Computed values

- anhydrite (CaSO4), uniaxial strain ∥ [100]: -1.6%: PET-OMat-S (machine-learned potential) volume 13.1 Å³/atom; vs experimental value: unstrained CaSO4 (Cmcm): volume = 12.73 Å³/atom (diffraction)
- BiAgOSe (P4/nmm): optB86b-vdW (remark: doubtful: it includes the strain energy of another functional's geometry) formation energy -0.73 eV/atom
- SnNb4C2P (P-6m2): r²SCAN phonon-limited resistivity at 300 K 26.9 μΩ cm
- InRu3Y4 (P4/mmm): PET-OMat-S (machine-learned potential) bulk modulus 94 GPa
- Pt2SiGe2 (Cm): PBEsol mean distance from the Pt site to its 4 nearest neighbours 2.470 Å
- GaAuTe2 (I-42d), lattice fixed to that of AgGaTe2: r2SCAN+D3(BJ) calculated band gap 0.00 eV
- Al3CuIrRu (P2/m): r²SCAN density of states within about 0.2 eV of the Fermi level 0.382 states/eV per atom, Drude plasma energy (mean over directions) 5.639 eV, resistivity times mean free path, ρλ (mean over directions) 12.44 10⁻¹⁶ Ω m²
- InAlS3 (R3m), +1.5% biaxial strain in the (0001) plane: r2SCAN+D3(BJ) energy relative to the unstrained cell 4.315 meV/atom, mean in-plane stress, positive in tension 2.111 GPa
- SnSi2Ge2 (Cm): LDA (remark: doubtful: it includes the strain energy of another functional's geometry) formation energy 0.06 eV/atom
- Al2WV3C2 (P3m1): optB88-vdW density of states within about 0.2 eV of the Fermi level 0.560 states/eV per atom
- CaB2SiO6 (R-3), (11-20)-plane biaxial strain: +2%: r²SCAN lowest optical phonon at the zone centre (negative if imaginary) 175.8 cm⁻¹, mean electronic relative permittivity 2.950, long-wavelength refractive index (mean over directions) 1.717
- In2Y2S (R-3m), (0001)-plane biaxial strain: +1%: HSE12s+SOC calculated band gap 0.00 eV
- Ti3TaZn2 (P-3m1): WC volume 15.6 Å³/atom
- FeCsF6 (R-3m), lattice fixed to that of FrFeF6: B3LYP net magnetic moment 0.38 μB/atom
- SnTe (Cmc2_1): LDA density of states within about 0.2 eV of the Fermi level 0.052 states/eV per atom
- Ir2ZrCa (P4/mmm), (001)-plane biaxial strain: -4.5%: HSE06 calculated band gap 0.00 eV
- AlCuNi2 (I-4m2): LDA density of states within about 0.2 eV of the Fermi level 0.484 states/eV per atom, mean Fermi velocity 4.975 10⁵ m/s
- Cd5S2Se2Te (I-4m2): r2SCAN+D3(BJ) formation energy -0.72 eV/atom
- MoCrSn2S8 (P3m1): r²SCAN (remark: not the ground state) calculated band gap 0.00 eV
- AlIn2ScN4 (R3m), (0001)-plane biaxial strain: +2%: evGW0@r2SCAN calculated smallest direct gap 2.604 eV
- MoW2Ta2 (C2/m): vdW-DF-C09 density of states within about 0.2 eV of the Fermi level 0.488 states/eV per atom
- RbIO3 (Pmn2_1), lattice fixed to that of CsIO3: HSE06 calculated band gap 4.54 eV; vs experimental value: unstrained RbIO3 (R3m): band gap = 4.0 eV (powder)
- IrLaSb (P6_3/mmc), lattice fixed to that of LaNiSb: HSE06 density of states within about 0.2 eV of the Fermi level 0.851 states/eV per atom
- PbHf4GeAs6 (I-42m): PBEsol lowest optical phonon at the zone centre (negative if imaginary) 56.90 cm⁻¹
- SnZnAg2S4 (I-42m), +1.5% (001) biaxial strain, out-of-plane dimension fixed: WC lowest optical phonon at the zone centre (negative if imaginary) 49.93 cm⁻¹
- ZnSb2Te (R3m): r2SCAN+D3(BJ) lattice constant a 4.240 Å, lattice constant c 23.89 Å, density 5.847 g/cm³, mean distance to the nearest neighbour 2.698 Å
- Ti6CN5 (P-3m1): PBEsol formation energy -1.77 eV/atom
- MgSO4 (I4_1/amd): HSE06 calculated smallest direct gap 8.034 eV
- Fr2AsOCl4F (I4mm): r2SCAN+D3(BJ) mean electronic relative permittivity 2.679, long-wavelength refractive index (mean over directions) 1.637, birefringence (extraordinary less ordinary index) -0.072
- CdNi2Sc3 (P4/mmm): r²SCAN lowest optical phonon at the zone centre (negative if imaginary) 80.97 cm⁻¹
- rock-salt NbC: PBEsol density of states within about 0.2 eV of the Fermi level 0.359 states/eV per atom, mean Fermi velocity 8.186 10⁵ m/s, Drude plasma energy (mean over directions) 7.581 eV, resistivity times mean free path, ρλ (mean over directions) 7.087 10⁻¹⁶ Ω m²
- BaBiAsO6 (P312), on the lattice of SrBiAsO6: r²SCAN static dielectric constant 11.5